When Hg₂Sb₄O₅Br₄ (space group C2/c, #15) is calculated with HSE06, the calculated bandgap energy is 3.10 eV.

When tungsten dichloride dioxide (space group Imm2, #44) is calculated with HSE06, the calculated bandgap energy is 2.89 eV. In experiments on WO2Cl2 (Cc), the band gap is 2.8 eV (UV-vis diffuse reflectance).

When RbNaTe (space group P4/nmm, #129) is calculated with HSE06+D3, the calculated bandgap energy is 3.03 eV.

We ran r2SCAN+rVV10 on Ba2CaCu2AuO7 (space group Pmmm) and found that its calculated bandgap energy is 0.00 eV.